At the PBEsol level, In5N3As2 in R-3m shows a heat of formation of 0.23 eV/atom.
At the PBEsol level, a neutral strontium vacancy defect in Sr2MnTe2F2 in P-4m2 (28-atom host supercell) (remark: doubtful: the moment doesn't fit the electron count, so bands are partly filled on this k-mesh) shows a total magnetic moment per cell of 0.707 μB and a highest spin moment of any atom of 3.857 μB.
According to PBEsol, a neutral gallium vacancy defect (next to 10 Ga, 1 Sr and 3 Zn) in SrZn3Ga9 in P-1 (supercell size: 26 atoms, reference: pure elements) has an E_form of 0.44 eV.
At the PET-OMAD-S (machine-learned potential) level, a neutral aluminum vacancy defect (8-fold site) in RhAl3 in P42/mnm (32-atom supercell, Rh-rich conditions) shows an E_form of 0.78 eV.
At the DD-PBE0 level, a neutral H vacancy in Y2SSeH2 in P-3m1 (54-atom cell) shows a theoretical widest DOS gap near the Fermi level EF of 1.610 eV, a theoretical ε(lowest unoccupied) − ε(highest occupied) of 1.024 eV, a total magnetic moment per cell of 1 μB and a highest spin moment of any atom of 0.070 μB.
At the BEEF-vdW level, chalcopyrite AgInS2 in I-42d shows a mean atomic volume of 25.9 Å3/atom. In experiments on AgInS2 (I-42d), the volume is 24.16 Å³/atom (diffraction).
According to r2SCAN, a magnesium-on-bismuth substitution in demicheleite-(Cl) (BiSCl) (site fraction 1/8) has a theoretical widest DOS gap near the Fermi level EF of 1.954 eV and a theoretical ε(lowest unoccupied) − ε(highest occupied) of 0.000 eV. In the lab, undoped BiSCl (Pnma) shows a band gap of 1.89 eV (experimental value quoted from Springer Materials).
At the r2SCAN+rVV10 level, Ti5WCo4 in P4/mmm shows a mean atomic volume of 13.4 Å3/atom.
At the r2SCAN level, the (010) surface of K2PbSSe in P21/m (10.8 Å film) shows a theoretical Eg^dir of 1.825 eV.
At the PBEsol level, the Sc8InS4(101) surface in I4/m (film 6.9 angstroms in thickness) shows a specific surface energy of 1.37 J/m².
According to r2SCAN, Ag2SnSTe2 in Cmc21 has a mean atomic volume of 30.2 Å3/atom.
According to HSE06, the Mg2Pt4Pd2B(101) surface in I4/mmm (film 18.6 angstroms in thickness) has an electronic DOS in a window of about ±0.2 eV centered on the Fermi energy of 0.258 states/eV per atom.
According to PBEsol+U, a nickel-on-aluminum substitution in titanite-type CaAlSiO4F (site fraction 1/6) has a total magnetic moment per cell of 3 μB and a highest spin moment of any atom of 2.064 μB.
At the rVV10 level, TaB2 in I41/amd shows an electronic DOS in a window of about ±0.2 eV centered on the Fermi energy of 0.301 states/eV per atom.
According to DD-r2SCANH, TiRuFeGe in F-43m has a theoretical widest DOS gap near the Fermi level EF of 0.659 eV and a theoretical ε(lowest unoccupied) − ε(highest occupied) of 0.659 eV.
According to PBEsol+DMFT, the body-centered cubic V(111) surface (film 3.4 angstroms in thickness) has a theoretical bandgap of 0.00 eV. Experimentally, bulk V (Im-3m) has a band gap of 0 eV (a metal, no gap).